How well do first-principles methods describe cubic perovskite NdCoO3?

Volume. Calculations give 11 Å³/atom with SevenNet-0 (machine-learned potential) and 10.88 Å³/atom with PBE. In the lab it is 10.72 Å³/atom (diffraction).

Lattice constant a. Calculations give 3.789 Å with PBE. In the lab it is 3.777 Å (perovskite) and 3.77 Å (cubic).